Simulation summary

ZnSnO3 (1 0 0) (C2/m, no. 12), 19.0 Å thick film; HSE06@PBE; calculated band gap Eg 2.24 eV; vs measured: bulk ZnSnO3 (R-3): optical gap = 3.7 eV (at an unstated temperature, by optical absorption)
RhCu3Al8 (C2, no. 5), neutral vacancy on the Al sublattice (site 4 of 4), 36-atom supercell; GGA-PBE; average nearest-neighbor outward relaxation at the defect site -0.023 Å; largest displacement magnitude among host-lattice atoms 0.261 Å
gamma-P3N5; r²SCAN (remark: doubtful); formation enthalpy -0.41 eV atom⁻¹; vs measured: P3N5 (phase not stated): formation enthalpy = -70.4 kcal/mol, or -0.382 eV/atom (from red P)
MnGaGe (P4/nmm); TPSS; density of electronic states g(E) within roughly 0.4 eV on either side of the Fermi level 0.472 states/eV per atom; spin polarization near the Fermi level -7.36 %; largest on-site spin moment 2.029 μ_B; vs measured: ordered moment = 1.66 μB (Cu2Sb type, for Mn, M(I) site)